Simulation summary

At the r2SCAN+rVV10 level, langasite-type CNGS shows a cell volume per atom of 12 Å³/atom.
At the HSE06, as a correction to r2SCAN+rVV10 level, the (001) surface plane of Hg$_{2}$CdZnS$_{4}$ (mercury cadmium zinc sulfide) (space group #121) shows an IP (HSE06, most stable facet) of 6.03 eV and an EA (HSE06) of 4.57 eV.
At the r2SCAN+rVV10 level, C$_{2}$H$_{2}$N$_{6}$ (space group #14) shows a formation energy of 0.3 eV/atom.
At the r2SCAN, against HSE06's band edges level, interstitial Br in wurtzite CdTe (space group P63mc) shows a donor ionization energy ΔE$_{D}$ from the conduction band edge of 0.85 eV, an acceptor charge transition level referenced to the VBM of 0.70 eV and a depth ΔE of the deepest defect level from the closer of E$_{c}$ and E$_{v}$ of 0.70 eV.
At the DFT (r2SCAN) level, HNNaO$_{2}$P (space group #148) (face: (0 0 1)) shows a (001) surface energy (lowest-energy termination) of 0.85 J/m2.
At the DFT (r2SCAN) level, the Pd-Cu-Au compound Pd$_{8}$CuAu$_{2}$ (space group #12) shows a cell volume per atom of 15 Å³/atom.
At the r2SCAN+rVV10 level, BaGe$_{7}$P$_{12}$ (space group #148) shows a G of 22 GPa and a Young's modulus of elasticity of 54 GPa.
According to hybrid DFT (HSE06), Ba$_{2}$BiFeS$_{5}$ (barium bismuth iron sulfide) (space group #62) has a calculated lowest direct bandgap of 2.25 eV and a calculated band gap including spin-orbit coupling of 2.10 eV. Experimentally, Ba2BiFeS5 (Pnma) has a band gap of 1.28 eV (orthorhombic Pnma, powder, UV-vis-NIR absorption).
At the hybrid DFT (HSE06) level, Bi2Pt2O7 (space group Fd-3m) shows a formation energy of -0.8 eV/atom.
According to DFT (r2SCAN), CuLa$_{2}$O$_{12}$Se$_{4}$ (space group #14) has a G of 22 GPa and a Young's modulus of elasticity of 58 GPa.
At the r2SCAN+rVV10 level, the (110) surface plane of K$_{2}$SnSe$_{3}$ (potassium tin selenide) (space group #2) (remark: about 0.4 eV more on a face of like energy) shows an electron affinity (semilocal DFT) of 2.74 eV and an ionisation potential from a semi-local functional of 4.89 eV.
At the DFT (r2SCAN) level, GeIn$_{2}$N$_{4}$Zn (space group #121) shows a cell volume per atom of 13 Å³/atom.
At the r2SCANh level, La$_{20}$Ag$_{3}$CuS$_{32}$ (lanthanum silver copper sulfide) (space group #82) shows a formation energy of -2.3 eV/atom.
According to DFT (r2SCAN), Zr5Ge3C (space group P63/mcm) has a B$_{0}$ of 142 GPa.
According to r2SCAN, against HSE06's band edges, the Ni$_{Ag}$ defect in Ag$_{2}$CdS$_{3}$SiTe (space group #8) has a donor ionization energy ΔE$_{D}$ from the conduction band edge of 0.97 eV and a depth ΔE of the deepest defect level from the closer of E$_{c}$ and E$_{v}$ of 0.53 eV.
According to DFT (r2SCAN), the (010) surface of TiW2Re (space group Immm) has a vacuum work function of 4.7 eV.
At the HSE06 (on a learned potential's structures, which DFT didn't relax again where its forces were small, with any size correction from that potential's own relaxations, and in HSE06's lattice) level, FeGeO$_{6}$Sb (space group #163) (remark: here with no correction for the supercell's size) shows an O vacancy migration barrier along the lowest-energy path (HSE06) of 1.55 eV.
At the DFT (r2SCAN) level, Mo3NiB3 (space group Cmcm) shows a cell volume per atom of 10 Å³/atom.
At the r2SCAN+rVV10 level, CrSi8As7S8 (space group P1) (remark: the magnetic order is undecided) shows a highest magnetic moment on any atom of 3.16 Bohr magnetons, a magnetization of 0.07 T and an energy of the lowest non-ferromagnetic order relative to the ferromagnetic state of -1 meV per magnetic atom.
According to DFT (r2SCAN), the neutral V$_{Ir}$ defect in Ru-Ir compound RuIr$_{2}$ (space group #164) has a change in net spin moment caused by a single vacancy of 0.00 Bohr magnetons.
According to DFT (r2SCAN), the (110) surface plane of BCFe$_{2}$Sc (space group #63) has a vacuum work function of 3.1 eV.
At the DFT (r2SCAN) level, Ba$_{6}$Ga$_{2}$O$_{10}$ (space group #87) shows a calculated density of 5.80 g/cm^3, a decomposition energy (negative if stable) of 28 meV per atom and a cohesive energy per atom of 5.12 eV/atom.
At the DFT (r2SCAN) level, the (001) surface plane of Ge$_{5}$O$_{24}$SnZn$_{12}$ (space group #1) shows a surface energy of 1.1 J/m2.
At the r2SCAN+rVV10 level, K3ScSi2O7 (space group P63/mmc) shows an equilibrium crystal shape (ECS) elongation of 1.06, an equilibrium morphology flatness of 1, a surface energy weighted by Wulff facet area fractions of 1.22 J/m2 and a formation energy at a particle size of 5 nm of -2.822 eV/atom.
According to DFT (r2SCAN), TbRu3B2 (space group #191) has a formation energy of -0.5 eV/atom.
At the DFT (r2SCAN) level, SbScTe$_{3}$ (space group #62) shows an ε$_{∞}$ (r2SCAN) of 12.83.
According to r2SCAN+rVV10, ReHg8As7P8 (space group P1) has a formation energy of 0.1 eV/atom.
At the DFT (r2SCAN) level, ZrVO$_{4}$ (zirconium vanadium oxide) (space group #13) shows a magnetic moment of 0.0 μB/atom.
According to DFT (r2SCAN), the (01$\bar{1}$) surface plane of Lu$_{4}$Hf$_{3}$O$_{12}$ (lutetium hafnium oxide) (space group #2) has a surface energy of 1.2 J/m2.
At the r2SCAN+rVV10 level, the (10$\bar{1}$1) surface plane of Ca-Al compound CaAl$_{5}$ (space group #191) shows a vacuum work function of 4.2 eV.
According to G₀W₀@r2SCAN, before the exciton, Ag3Hg2In3Te8 (space group P-4) has a calculated G₀W₀ quasiparticle gap (excitonic effects neglected) of 0.52 eV.
At the DFT (r2SCAN) level, the (100) surface plane of As$_{4}$BeCdSi$_{2}$ (space group #82) shows a surface energy of 0.7 J/m2.